Simulation summary

[DFT-PBEsol] Ni3 Sb4 (C2/m), (001) facet, t_film = 5.2 Å: E_vac − E_F = 4.45 eV
[DFT-PBEsol] Al1 Si1 Y1 (Cmcm), (100) facet, t_film = 4.0 Å: E_vac − E_F = 3.58 eV
[DFT-PBE] PtTe (R-3m), (10-11) surface, 6.8 Å film: E_vac − E_F = 4.23 eV
[DFT-PBEsol] Ru2Al3, (001) film, about 7 Å thick, with Ge for the outermost Al: E_vac − E_F = 4.49 eV
[DFT-PBEsol] Ir1 Pt1 Si2 (Pmc21), (010) facet, t_film = 12.0 Å: E_vac − E_F = 4.74 eV
[DFT-PBEsol] NiSi2 (Fm-3m), (111) surface, 15.6 Å film: E_vac − E_F = 4.62 eV; vs measured: NiSi2 (Fm-3m): work function 5.03 eV
[r2SCAN+SOC] Mo2 Ta1 (Fmmm), (100) facet, t_film = 9.5 Å: E_vac − E_F = 3.90 eV
[revPBE] half-Heusler YAuPb, (110) facet, t_film = 14.3 Å: E_vac − E_F = 3.64 eV
[BLYP] C49-TiSi2, (001) facet, t_film = 8.9 Å: E_vac − E_F = 3.97 eV; vs measured: TiSi2 (Fddd): work function 3.95 eV
[DFT-PBEsol] YCo2Ge2 (I4/mmm), (100) surface, 5.9 Å film: E_vac − E_F = 4.23 eV
[DFT (LDA)] PtCoO2 delafossite, (11-20) facet, t_film = 8.4 Å: E_vac − E_F = 4.81 eV
[PW91] Ga6 S2 Se1 Te3, neutral gallium vacancy (next to 1 Ga and 3 Te) in a sheet, supercell of 36 atoms (remark: doubtful): E_vac − E_F = 5.14 eV
[DFT-r2SCAN] Mo1 N1 W1 (P2/m), (110) facet, t_film = 4.9 Å: E_vac − E_F = 4.64 eV
[WC] CrFe2, (10-10) film, about 10 Å thick ({211} on the underlying cubic axes), with Ru for the outermost Fe (remark: doubtful): E_vac − E_F = 4.80 eV
[vdW-DF2] Nb1 Si2 Ti1 (Immm), (010) facet, t_film = 8.9 Å: E_vac − E_F = 3.74 eV
[DFT (LDA)] Si2 V1, (0001)-oriented slab, ≈10 Å thick, V → Mo substitution at the outermost V sites (remark: doubtful): E_vac − E_F = 4.51 eV
[DFT-PBE] Pt1 Sn4 (Ccce), (110) facet, t_film = 8.4 Å: E_vac − E_F = 4.11 eV; vs measured: Pt1 Sn4 (orthorhombic Pt1 Sn4, Ccce): work function 4.7 eV (film, (010) face, photoemission secondary electron cut-off)
[revPBE] Au1 O2, (001)-oriented slab, ≈7 Å thick, Au → Ag substitution at the outermost Au sites: E_vac − E_F = 6.29 eV
[DFT-PBEsol] Hf1 P1 (Fm-3m), (001) facet, t_film = 13.1 Å: E_vac − E_F = 3.83 eV
[DFT-PBEsol] In2 Ir1 (Fddd), (010) facet, t_film = 5.0 Å: E_vac − E_F = 4.34 eV
[DFT (LDA)] Nb1 S3 Se1 W1, freestanding sheet (remark: doubtful): E_vac − E_F = 6.06 eV
[DFT-PBEsol] Mo1 Si4 Ti1 (P2/c), (001) facet, t_film = 11.8 Å: E_vac − E_F = 4.80 eV
[DFT-PBEsol] Co, (0001) film, about 8 Å thick, with Ir for the outermost Co: E_vac − E_F = 5.53 eV
[DFT-PBEsol] Ag2 Pd1 Sn1 (P3m1), (11-20) facet, t_film = 7.7 Å: E_vac − E_F = 4.23 eV